DFT results

When Cs1 Fe1 O4 Sn1 (space group Imm2, No. 44) is calculated with PBE+U, the volume is 21.6 Å³/atom.
When Sc2GaY2N5 (space group I4/mmm) (-0.5% uniaxial strain along [100]) is calculated with PET-MAD-S 1.6 (machine-learned potential), the volume is 12.5 Å³/atom.
We ran PET-OMAD-S+D3(BJ) (machine-learned potential) on NaPSSe (space group R3m) and found that its volume is 18.8 Å³/atom.
We ran DFT-PBEsol on NiAs-type MoN (uniaxial strain ∥ [11-20]: +3%) and found that its volume is 9.9 Å³/atom. When unstrained MoN (P63mc) is measured, the volume is 10.01 Å³/atom (diffraction).
When rock-salt NaH (under biaxial strain of -1% in the (001) plane) is calculated with DFT (LDA), the volume is 12.7 Å³/atom. Experiment gives unstrained NaH (Fm-3m) a volume of 14.53 Å³/atom (diffraction).
When Ge7 Sn1 (space group P3m1, No. 156) is calculated with DFT (LDA), the volume is 23.6 Å³/atom.
We ran PBE+D3(BJ) on nevskite (BiSe) (space group P-3m1) (+1.6% biaxial strain in the (0001) plane) and found that its volume is 29.4 Å³/atom. In experiments on unstrained BiSe (Fm-3m), the volume is 26.87 Å³/atom (diffraction).
When Pd (space group Fm-3m, No. 225) is calculated with DFT-PBE, the volume is 15.3 Å³/atom. In experiments on it, the volume is 14.75 Å³/atom (diffraction).